Simulation summary

Formula; Space group; Case; Functional; Volume per atom [Å3/atom]; measured
K4CdMn3F12; Cmmm; -; PBE+U; 16.1; -
CuC5N3H4S; P21; +1% isotropic strain within the (001) plane; PET-MAD-S 1.6+D3(BJ) (machine-learned potential); 11.5; unstrained CuC5N3H4S (P21): volume = 12.08 Å³/atom (293 K, diffraction)
tetragonal MnCuAs; -; -1.5% isotropic strain within the (001) plane; MACE-MPA-0 (machine-learned potential); 14.4; -
ZnMgO2; P3m1; under uniaxial strain of +1.2% in the [0001] direction; GGA-PBE; 12.3; -